Simulation summary

Formula & Space group & System & observed & Functional & Result \\
\hline
Mg$_{4}$TeSe$_{3}$ & R3m & - & - & r2SCAN+rVV10 & volume 27.8 Å³/atom \\
Ca$_{24}$Sn$_{4}$O$_{31}$S(001) surface & P4mm & - & - & r2SCAN meta-GGA & surface energy 0.71 J/m2 \\
CsTi$_{2}$Bi$_{2}$O & P4/mmm & - & - & r2SCAN+rVV10 & computed band gap 0.00 eV \\
Sc$_{3}$SiB$_{6}$ & Pmma & - & - & r2SCAN meta-GGA & shear modulus 162 GPa; Young's modulus 372 GPa \\
Zr3Ni5Pd4 & P-3m1 & - & - & r2SCAN meta-GGA & density 9.58 g/cm³; energy above competing phases 37 meV/atom; cohesive energy 5.31 eV/atom; states at Fermi level 0.31 per eV per atom \\
KAlW$_{2}$O$_{8}$ & P-3m1 & - & - & r2SCAN meta-GGA & shear modulus 32 GPa; Young's modulus 78 GPa \\
ThNiGe$_{2}$ & Cmcm & - & - & r2SCAN meta-GGA & bulk modulus 126 GPa \\
MoAs$_{23}$Te$_{12}$Se$_{24}$ & Pm & - & - & r2SCAN+rVV10 & density 5.59 g/cm³; energy above competing phases 21 meV/atom; cohesive energy 2.96 eV/atom; states at Fermi level 0.00 per eV per atom \\
Ag2ZnGeS4 & Pc & - & - & r2SCAN meta-GGA & shear modulus 20 GPa; Young's modulus 54 GPa \\
Zn$_{12}$TiS$_{13}$ & I-4 & - & - & HSE06 hybrid DFT & energy of formation -0.98 eV/atom \\
MgSnN$_{2}$ & P3m1 & - & MgSnN2 (alloy, Fm-3m): band gap 2.3 eV & HSE06 hybrid DFT & computed band gap 2.52 eV \\
Lu3HfN4 & R-3m & (01-15) surface & - & r2SCAN meta-GGA & surface energy 1.89 J/m2 \\